Computed values

DFT-r2SCAN predicts that CrTaO4 (chromium tantalate) [P-42_1m] has a bulk modulus B of 235 GPa. Experiment gives CrTaO4 (alloy, P42/mnm) a bulk modulus of 181 GPa.